How well do first-principles methods describe C2H2O4 (Pbca)?

Formation energy: calculated: r²SCAN+rVV10 -1.084 eV/atom | expt.: -829 kJ/mol, or -1.074 eV/atom (formation enthalpy, powder, 298.15 K, solution calorimetry)